MS-PBEl run on NbGaN2 [P3m1] finished: density of states within about 0.2 eV of the Fermi level = 0.396 states/eV per atom, mean Fermi velocity = 3.908 10⁵ m/s
rev-vdW-DF2 run on MgTe [R-3m, No. 166] finished: volume = 33 Å³ per atom; vs experimental value: MgTe (P63mc): volume = 33.00 Å³/atom (diffraction)
DFT (LDA) run on ZnPb3S3Se [P3m1, No. 156] finished: volume = 28 Å³ per atom
DFT (LDA) run on IrPbLiH6 [F-43m, No. 216] (remark: doubtful) finished: hole mass (harmonic mean over directions) = 1.635 m_e
HISS run on GaCu2TiLa [I-4m2, No. 119] (remark: doubtful: it relaxed to a cell whose proportions differ from the given one's by over 8%) finished: bulk modulus = 87 GPa
CHGNet 0.3.0 (machine-learned potential) run on Au5Ta [C2/m, No. 12], (001) in-plane biaxial strain of +1.5% (remark: doubtful: it relaxed to a cell whose proportions differ from the given one's by over 8%; without LO-TO splitting) finished: highest zone-center phonon = 121 cm⁻¹
r²SCAN+rVV10 run on Ga2CoNi [P4/mmm, No. 123] finished: calculated band gap = 0.0 eV
DFT (r2SCAN) run on TiSrO3 [R-3c, No. 167] finished: lattice constant a = 5.526 Å, lattice constant c = 13.52 Å, density = 5.113 g/cm³, mean distance to the nearest neighbour = 2.097 Å, mean distance from Sr to its 12 nearest neighbours = 2.763 Å; vs experimental value: TiSrO3 (Pm-3m): density = 5.13 g/cm³ (synthetic)
DFT (r2SCAN) run on RhYGe3 [I4mm, No. 107] finished: lowest optical phonon at the zone centre (negative if imaginary) = 87.24 cm⁻¹
hybrid DFT (HSE06) run on Cd5STeSe3 [P1, No. 1] finished: calculated band gap = 1.5 eV
DFT-PBEsol run on Co2C [Pnnm, No. 58] finished: electron-phonon coupling constant λ = 0.149, electrons' mean free path at 300 K = 9.573 nm
hybrid DFT (HSE06) run on Ba3Ca3SeS5 [Cm] finished: hole mass (harmonic mean over directions) = 0.568 m_e, energy of mixing from BaCaS2 and BaCaSe2 in the R-3m structure = 4.104 meV/atom